Crystal, Symmetry, Case, experiment, Theory, Result
orthorhombic TiWC₂, #25, -, -, DFT-PBEsol, mean density of states in a window of roughly ±0.2 eV centred on E_F 0.839 states/eV per atom; mean Fermi speed 2.657 10⁵ m/s
hexagonal Mo₄CP₂, #189, lattice parameters set to V₄CP₂ values, -, DFT-PBEsol, mean density of states in a window of roughly ±0.4 eV centred on E_F 0.554 states/eV per atom
2H-WSe2, P63/mmc, +1.5% biaxial strain in the (0001) plane, unstrained WSe2 (P63/mmc): smallest direct gap 1.62 eV (spectroscopic ellipsometry), GFN1-xTB (tight binding), calculated smallest valence-to-conduction band gap at the same k-point 1.757 eV
tetragonal CuCoAl₂, #123, -, -, DFT (r2SCAN), volume 12.0 A^3/atom